Simulation summary

Crystal & Space group & Case & Functional & Remark & Result & experimental value \\
\hline
tetragonal Al$_2$CuNi$_3$ & P4/mmm & - & MACE-MPA-0 (machine-learned potential) & - & average volume per atom 12 Å³/atom & - \\
monoclinic PdKRb$_2$Cl$_5$F & Cm & - & PBEsol & - & average volume per atom 27 Å³/atom & - \\
hexagonal Ca$_3$Si$_5$ & P$\bar{6}$2m & - & mBEEF & - & average volume per atom 23 Å³/atom & - \\
InGaB2P4 & Amm2 & - & PET-MAD-S 1.6 (machine-learned potential) & without LO-TO splitting & ω$_{max}$(Γ) 677 cm-1 & - \\
tetragonal HgF & I4/mmm & at 2 GPa & HSE06+D3 & - & average volume per atom 18 Å³/atom & HgF (I4/mmm) at ambient pressure: volume = 18.25 Å³/atom (diffraction) \\
Nb4Li3 & P6/mmm & - & PBEsol & - & heat of formation 0.4 eV per atom & - \\
hexagonal MgSrSi$_4$ & P6/mmm & - & HSE06 & - & average volume per atom 19 Å³/atom & - \\
HfZrPtSe6 & P3m1 & +1% biaxial strain in the (0001) plane, other dimensions held & rev-vdW-DF2 & - & E(ε) − E(0) 2.289 meV atom⁻¹; mean biaxial stress (tension positive) 1.508 GPa & - \\
ordered AlTe$_{0.25}$Se$_{0.25}$S$_{0.5}$ & R3m, rhombohedral & - & vdW-DF3-opt2 & - & hole conductivity effective mass (directional harmonic mean) 0.306 m₀ & - \\
orthorhombic WNbSiP & Imm2 & - & TM & - & D(E) averaged from about 0.2 eV below to about 0.2 eV above E$_F$ 0.167 states/eV per atom; average v$_F$ 3.722 10⁵ m/s & - \\
orthorhombic PbBa$_2$F$_6$ & Immm & - & r2SCAN & - & hole conductivity effective mass (directional harmonic mean) 3.058 m₀ & - \\
monoclinic TlSeO$_3$F & P2$_1$/m & - & N12 & - & CBM effective mass 0.64 m₀ & - \\
monoclinic SrAsH & P2$_1$/m & -0.8% biaxial strain parallel to (010) & r2SCAN & - & E(ε) − E(0) 0.646 meV atom⁻¹; mean biaxial stress (tension positive) -0.582 GPa & - \\
rhombohedral Al$_7$P$_5$Sb$_2$ & R3m & - & PBEsol & - & average volume per atom 23 Å³/atom & - \\
cubic HfK$_2$TeO$_6$ & Fm$\bar{3}$m & ε_[001] = -1.2%, uniaxial & PBEsol & - & theoretical lowest direct bandgap 2.535 eV & - \\
Ba4AsSe2F & P2/m & - & HSE06 & - & mean distance between the fluorine site and the 6 closest atoms 3.239 Å & - \\
tetragonal YSi$_2$TaO$_8$ & I$\bar{4}$ & - & r2SCAN-L & - & hole conductivity effective mass (directional harmonic mean) 1.663 m₀ & - \\
Li4SrSb2 & R-3m & +4.5% shear strain between [1-100] and [0001] & r2SCAN & - & theoretical lowest direct bandgap 1.864 eV & - \\
Ta8Al & I4/mmm & -0.5% biaxial strain in the (001) plane & PET-OMAD-S (machine-learned potential) & - & E(ε) − E(0) 0.480 meV atom⁻¹; mean biaxial stress (tension positive) -0.898 GPa & - \\
BaIn2SnO6 & R3 & - & PBEsol & - & softest optical mode frequency at q = 0 (negative if unstable) 91.59 cm-1 & - \\
Fr$_2$KBiH$_2$F$_4$ & I4/mmm, tetragonal & - & PBEsol & - & average volume per atom 22 Å³/atom & - \\
HfPbGe2O8 & C2/m & - & AM05 & - & hole conductivity effective mass (directional harmonic mean) 1.671 m₀ & - \\
rhombohedral CaBaS$_2$O$_8$ & R$\bar{3}$ & - & MACE-MPA-0 (machine-learned potential) & - & heat of formation -2.4 eV per atom & - \\
CaAl2Te4 & I422 & on the lattice of SrAl2Te4 & SCAN & - & theoretical lowest direct bandgap 1.873 eV & - \\
tetragonal TiZrBa$_2$N$_4$ & P4mm & -1.2% biaxial strain parallel to (001) & HSE06 & - & theoretical lowest direct bandgap 1.961 eV; E(ε) − E(0) 3.346 meV atom⁻¹; mean biaxial stress (tension positive) -2.648 GPa & - \\
AlSiP & R3m & +1.5% biaxial strain in the (11-20) plane & r2SCAN & - & perpendicular strain ε$_⊥$ along the (11$\bar{2}$0) normal -0.778 % & - \\
tetragonal InPt$_6$Si & P4/mmm & - & HSE06 & - & D(E) averaged from about 0.2 eV below to about 0.2 eV above E$_F$ 0.380 states/eV per atom; isotropic shear modulus μ (Hill approximation) 62.62 GPa; Young's modulus (Voigt–Reuss–Hill average) 172.6 GPa; elastic tensor component C$_{11}$ 286.6 GPa; elastic tensor component C$_{12}$ 221.6 GPa; elastic tensor component C$_{13}$ 198.6 GPa & - \\
hexagonal ordered ScTe$_{0.5}$S$_{0.5}$ & P6$_3$/mmc & - & PBEsol & without LO-TO splitting & ω$_{max}$(Γ) 356 cm-1 & - \\
BaSr3O4 & Pm-3m & +2% biaxial strain in the (001) plane & HSE06 & - & volumetric mass density 5.144 g/cc; average nearest-neighbour interatomic distance 2.599 Å; shortest Sr–neighbor distance in the first coordination shell 2.599 Å; distance from strontium to the furthest atom in its first coordination sphere 2.684 Å; perpendicular strain ε$_⊥$ along the (001) normal -1.227 % & - \\
monoclinic HfS$_3$ & P2$_1$/m & ε_[010] = +1.5%, uniaxial & rVV10 & - & E(ε) − E(0) 2.017 meV atom⁻¹; applied uniaxial stress (σ > 0 for tension) 2.033 GPa & - \\
tetragonal Sn$_8$RuMn$_3$ & P422 & - & MS2 & - & D(E) averaged from about 0.4 eV below to about 0.4 eV above E$_F$ 0.511 states/eV per atom; degree of spin polarisation around E$_F$ -10.54 %; maximum local spin moment 3.456 Bohr magnetons & - \\
hexagonal Au$_2$ScHgSi$_2$ & P$\bar{6}$m2 & +1.5% biaxial strain parallel to (0001) & PET-OMAD-S (machine-learned potential) & - & E(ε) − E(0) 4.966 meV atom⁻¹; mean biaxial stress (tension positive) 2.770 GPa & - \\